formula & symmetry & system & functional & remark & volume [Å³ per atom] & experimental value \\
\hline
zinc-blende CdTe & F-43m & -4.5% uniaxial strain along [111] & WC & - & 33.3 & unstrained CdTe (F-43m): volume 34.01 Å³/atom (diffraction) \\
TiVO$_3$ & R3c & - & DFT (LDA) & not the ground state & 9.5 & - \\